DFT results

Within SevenNet-0 (machine-learned potential), LiSbSe<sub>2</sub> [R-3m] (remark: without LO-TO splitting) is found to have a highest Γ-point phonon frequency of 217 cm^-1.
Within DFT (PBE), Cd2SeTe [P3m1] (+3% biaxial strain in the (0001) plane, other dimensions held) is found to have a nearest-neighbor distance averaged over all atoms of 2.773 angstrom, a shortest Cd–neighbor distance in the first coordination shell of 2.713 angstrom and a distance from Cd to its farthest first-shell neighbor of 2.896 angstrom.
Ti<sub>2</sub>PtPdSi<sub>2</sub> [Pmn2<sub>1</sub>] was studied in DFT (PBE), where its computed E<sub>gap</sub> equals 0.00 eV.
Zn2SSe [P63mc] (+1% biaxial strain in the (0001) plane) was studied in PET-OMat-S (machine-learned potential), where its strain energy equals 1.783 meV per atom and its mean in-plane stress σ<sub>∥</sub> (positive = tensile) equals 1.292 GPa.
Within DFT (PBEsol), Y<sub>2</sub>SiWO<sub>8</sub> [I-4] (uniaxial strain ∥ [001]: +1.5%) is found to have an electron effective mass m* of 2.05 m_e.
RbYCdN<sub>2</sub> [P222] was studied in DFT (PBEsol), where its theoretical density equals 4.375 g/cm3 and its nearest-neighbor distance averaged over all atoms equals 2.468 angstrom.
RuTiS<sub>4</sub> [Cmmm] (P = 2.5 GPa) was studied in r²SCAN+rVV10, where its mean density of states in a window of roughly ±0.2 eV centred on E<sub>F</sub> equals 0.545 states/eV per atom.
ordered Zr<sub>0.25</sub>Ti<sub>0.75</sub>O<sub>2</sub> [Cm] (P = 5 GPa) was studied in DFT (PBEsol) (remark: doubtful), where its electron effective mass m* equals 2.06 m_e.
GeCSn<sub>6</sub> [Cm] was studied in LAK (remark: doubtful: it includes the strain energy of another functional's geometry), where its E<sub>f</sub> equals 0.47 eV atom⁻¹.
Within DFT (PBEsol), Sr3PSb [Pmm2] (on the lattice of Ca3PSb) (remark: doubtful: the gap is so narrow that the bands may be crossed or inverted) is found to have a computed E<sub>g</sub> (direct) of 0.119 eV.
Within HSE06 hybrid DFT, ZnIn2SnO6 [P-6m2] (at 15 GPa) is found to have a computed E<sub>gap</sub> of 0.37 eV.
K<sub>2</sub>SnWO<sub>6</sub> [P4/mmm] was studied in PET-OMat-S (machine-learned potential), where its c<sub>44</sub> equals 76.86 GPa, its Poisson's ratio (Voigt–Reuss–Hill average) equals 0.224, its polycrystalline P-wave velocity equals 6.630 km s⁻¹, its polycrystalline transverse sound velocity equals 3.956 km s⁻¹ and its elastic Debye temperature θ<sub>D</sub> equals 548.0 K.
Experiment gives FeWO4 (P2/c) an ordered moment of 4.75 μB (for Fe, at 30 K, by neutron diffraction, on a powder). Within DFT (PBEsol), ferberite (FeWO4) [P2/c] (spins alternating (001) planes) is found to have a maximum local spin moment of 3.461 μ_B and an energy relative to the ferromagnetically initialized state of 78.30 meV per Fe atom.
Within DFT (PBEsol), cesium chromium tribromide [C2/m] is found to have a mean radius of the first coordination shell around the bromine site of 2.601 angstrom.
Within MACE-MPA-0 (machine-learned potential), ordered KTa<sub>0.5</sub>Nb<sub>0.5</sub>O<sub>3</sub> [P-31c] is found to have an average volume per atom of 16.0 Å3/atom.
Within r²SCAN+rVV10, Ni4SiGe3 [Pm] is found to have a mean density of states in a window of roughly ±0.2 eV centred on E<sub>F</sub> of 0.264 states/eV per atom.